According to r²SCAN, GaIn3H12 (space group R-3m) has a single-crystal elastic constant C13 of 10.71 GPa, a single-crystal elastic constant C33 of 68.94 GPa, a single-crystal elastic constant C44 of 21.70 GPa, a Hill-averaged Poisson ratio of 0.182, a polycrystalline longitudinal elastic wave velocity vl of 4.678 km/s and a polycrystalline transverse sound velocity of 2.916 km/s.
At the r²SCAN level, wurtzite CdSe (space group P6_3mc) shows a mean atomic volume of 28.9 Å^3/atom. Measurements on CdSe (P63mc) find a volume of 28.05 Å³/atom (diffraction).
At the WC level, GeSiO4 (space group P-42_1m) shows a calculated band gap Eg of 2.57 eV.
According to GGA-PBEsol, HfAu2 (space group I4/mmm) (at 4 GPa) has a D(E) averaged from about 0.2 eV below to about 0.2 eV above EF of 0.463 states/eV per atom and an average Fermi velocity of 3.066 10⁵ m/s.
According to GGA-PBEsol, 10H-SiC (space group P3m1) (biaxially strained by +2.4% in the (0001) plane) has a minimum optical phonon frequency ω_min at the Γ point (imaginary modes negative) of 89.65 cm⁻¹ and a one-third of the trace of the high-frequency dielectric tensor of 7.313. Experimentally, unstrained SiC (phase not stated) has an electronic permittivity of 6.7 (table mostly at 300 K).
At the GGA-PBEsol level, ScLa5O9 (space group P3m1) shows an electron band mass of 1.66 m₀.
At the PW91 level, W2Hf2CaS6 (space group P4/mmm) (P = 10 GPa) shows a D(E) averaged from about 0.4 eV below to about 0.4 eV above EF of 0.369 states/eV per atom.
According to GGA-PBE, spinel V3O4 (remark: not the ground state) has a theoretical density of 4.792 g/cm3, a mean nearest-neighbor separation of 1.957 Å, a cell parameter a of 8.439 Å and a mean first-shell distance ⟨R⟩ for the V site of 2.024 Å.
At the PET-OMAD-S (machine-learned potential) level, NbZrSi2 (space group Pmc2_1) shows a minimum optical phonon frequency ω_min at the Γ point (imaginary modes negative) of 142.8 cm⁻¹.
At the PBE+D3(BJ) level, ZrCl4 (space group P2/c) (remark: without LO-TO splitting) shows a top zone-centre optical mode of 396 cm⁻¹.
At the PBE+D2 level, Sb2Se2Te (space group R3m) (remark: doubtful: it includes the strain energy of another functional's geometry) shows a formation enthalpy of -0.23 eV/atom.
According to DFT-LDA, W4SSe7 (space group Cm) (uniaxial strain ∥ [100]: +3%) has a mean atomic volume of 19.8 Å^3/atom.